Calculated properties

According to vdW-DF3-opt2, Hf₃AlN [Cmcm, #63] has an electronic DOS in a window of about ±0.4 eV centered on the Fermi energy of 0.523 states/eV per atom.

At the HISS level, a neutral Au vacancy in La2Rh3Au [R-3m] (24-atom cell) shows an electronic DOS in a window of about ±0.4 eV centered on the Fermi energy of 0.505 states/eV per atom.

According to r2SCAN, substitutional P on the N site (PN) (4-fold site) in LaZrTaN₃ [P2₁/m, #11] (1 out of 12) has an electronic DOS in a window of about ±0.4 eV centered on the Fermi energy of 0.302 states/eV per atom.

At the r²SCAN+rVV10 level, substitutional Sn on the Ti site (Sn_Ti) (site 1 of 6) in Ti₆V₂CN₃ [Cm, #8] (1 out of 18) shows an electronic DOS in a window of about ±0.4 eV centered on the Fermi energy of 0.603 states/eV per atom.

According to PBEsol, Zr substituting for Hf in Heusler HfNi2Al [Fm-3m] (1 in 8) has an electronic DOS in a window of about ±0.4 eV centered on the Fermi energy of 0.675 states/eV per atom.

According to LDA, substitutional Hf on the Ti site (HfTi) in TiNb₄WC₄ [P1̄, #2] (1 out of 4) has an electronic DOS in a window of about ±0.4 eV centered on the Fermi energy of 0.432 states/eV per atom.

According to HSE12s, Ca substituting for Mg (next to 12 Mg) in Mg3Sc2Ru [P4/mmm] (1 in 27) has an electronic DOS in a window of about ±0.4 eV centered on the Fermi energy of 0.352 states/eV per atom.

According to PBEsol, substitutional Mn on the Cu site (MnCu) in Ni₂CuAl₃ [P4/mmm, #123] (1 out of 4) has an electronic DOS in a window of about ±0.4 eV centered on the Fermi energy of 0.419 states/eV per atom, a spin polarisation near the Fermi level of -3.01 % and a maximum local spin moment of 1.443 μB.

According to r2SCAN, substitutional S on the C site (SC) (next to 3 Nb, 1 Ta and 2 Ti) in TiNb₄TaC₆ [P1, #1] (1 out of 18) has an electronic DOS in a window of about ±0.4 eV centered on the Fermi energy of 0.325 states/eV per atom.

According to r2SCAN, a neutral missing Os atom (VOs) in ThOsSi₃ [I4mm, #107] (supercell of 25 atoms) has an electronic DOS in a window of about ±0.4 eV centered on the Fermi energy of 0.368 states/eV per atom.

According to mBEEF, a neutral Y antisite on the Al site (YAl) (next to 10 Al) in YRuAl₁₁ [P1̄, #2] (supercell of 26 atoms) has an electronic DOS in a window of about ±0.4 eV centered on the Fermi energy of 0.403 states/eV per atom.

At the BEEF-vdW level, substitutional Ga on the Al site (GaAl) in Pd₂CuAl₄ [P4/mmm, #123] (1 out of 16) shows an electronic DOS in a window of about ±0.4 eV centered on the Fermi energy of 0.299 states/eV per atom.

At the HSE06 level, Rh₃Pt [P6₃/mmc, #194] shows an electronic DOS in a window of about ±0.4 eV centered on the Fermi energy of 1.466 states/eV per atom.

According to r2SCAN, a neutral missing Co atom (VCo) (4-fold site) in Zr₄Co₇Ge₆ [Im3̄m, #229] (supercell of 34 atoms) has an electronic DOS in a window of about ±0.4 eV centered on the Fermi energy of 0.530 states/eV per atom.

At the PBEsol level, a neutral Sc antisite on the Pd site (ScPd) in Sc₂Pd₂Sn [R3̄m, #166] (supercell of 35 atoms) shows an electronic DOS in a window of about ±0.4 eV centered on the Fermi energy of 0.498 states/eV per atom.

According to PBEsol, substitutional H on the O site (HO) (6-fold site) in SrCu₂O₃ [Cmmm, #65] (1 out of 18) has an electronic DOS in a window of about ±0.4 eV centered on the Fermi energy of 0.296 states/eV per atom.

At the r2SCAN level, Sn substituting for In in InGaPSb [P3m1] (25% Sn) shows an electronic DOS in a window of about ±0.4 eV centered on the Fermi energy of 0.249 states/eV per atom.

At the MS-PBEl level, a neutral Mo vacancy in Nb4MoCN4 [P3m1] (40-atom cell) shows an electronic DOS in a window of about ±0.4 eV centered on the Fermi energy of 0.291 states/eV per atom.

According to r²SCAN+D3(BJ), a neutral missing Mg atom (VMg) in MgIr₂O₆ [P4₂/mnm, #136] (supercell of 36 atoms) has an electronic DOS in a window of about ±0.4 eV centered on the Fermi energy of 0.486 states/eV per atom.

At the PBEsol level, a neutral missing C atom (VC) (next to 3 Nb and 3 Ta) in Ta₃Nb₂TiC₆ [P1̄, #2] (supercell of 24 atoms) shows an electronic DOS in a window of about ±0.4 eV centered on the Fermi energy of 0.334 states/eV per atom.

According to r2SCAN, Ce₂Si₇ [Cmmm, #65] has an electronic DOS in a window of about ±0.4 eV centered on the Fermi energy of 0.932 states/eV per atom.

According to r2SCAN, Pd₈SnSb₂ [C2/m, #12] has an electronic DOS in a window of about ±0.4 eV centered on the Fermi energy of 0.370 states/eV per atom.

At the rMS-RPBEl level, a neutral missing Pt atom (VPt) (site 1 of 5) in Sc₃HfPt₁₂ [P4/mmm, #123] (supercell of 32 atoms) shows an electronic DOS in a window of about ±0.4 eV centered on the Fermi energy of 0.543 states/eV per atom.

According to r2SCAN, a neutral Cu antisite on the Pd site (CuPd) in PdCuAl₂ [P4/mmm, #123] (supercell of 32 atoms) has an electronic DOS in a window of about ±0.4 eV centered on the Fermi energy of 0.198 states/eV per atom.

According to r2SCAN, a neutral missing Hf atom (VHf) (site 2 of 3) in Hf₃ZrTi₂N₆ [P1, #1] (supercell of 36 atoms) has an electronic DOS in a window of about ±0.4 eV centered on the Fermi energy of 0.306 states/eV per atom.

At the HSE06 level, iron monoboride [Cmcm, #63] shows an electronic DOS in a window of about ±0.4 eV centered on the Fermi energy of 0.238 states/eV per atom, a spin polarisation near the Fermi level of -22.71 % and a maximum local spin moment of 3.002 μB. Experimentally, FeB (Pnma) has an ordered moment of 1.1 μB (for Fe, 4 K, magnetisation).

At the vdW-DF-cx level, Ti₂Ir₂SiGe [P6̄m2, #187] shows an electronic DOS in a window of about ±0.4 eV centered on the Fermi energy of 0.658 states/eV per atom.

According to TM, substitutional P on the Te site (PTe) in Hf₆NiTe₂ [P31m, #157] (1 out of 6) has an electronic DOS in a window of about ±0.4 eV centered on the Fermi energy of 0.626 states/eV per atom.

At the HSE06 level, a neutral missing Y atom (VY) in SrCa₂YSe₄ [P2/m, #10] (supercell of 32 atoms) shows an electronic DOS in a window of about ±0.4 eV centered on the Fermi energy of 0.144 states/eV per atom.

At the PBEsol level, Hf₄CN₃ [C2/m, #12] shows an electronic DOS in a window of about ±0.4 eV centered on the Fermi energy of 0.263 states/eV per atom.

At the r2SCAN level, Br substituting for Se in Sc2CuSe4 [I41/amd] (1 in 16) shows an electronic DOS in a window of about ±0.4 eV centered on the Fermi energy of 0.464 states/eV per atom.

According to r2SCAN, IrRh₇ [Fm3̄m, #225] has an electronic DOS in a window of about ±0.4 eV centered on the Fermi energy of 1.286 states/eV per atom.